Crystal; Symmetry; Theory; Result; experiment
SrCO3; P21/m; HSE; atomic volume 14 Å³/atom; SrCO3 (Pnma): volume 12.95 Å³/atom (diffraction)
K6 Mn7 O18 Sb3; P-1, no. 2; r2SCAN+U; "site magnetic moment (max.) 4.24 μB; saturation magnetisation μ_0M_s 0.00 T; energy of the lowest non-ferromagnetic order relative to the ferromagnetic state -19 meV per magnetic atom"; -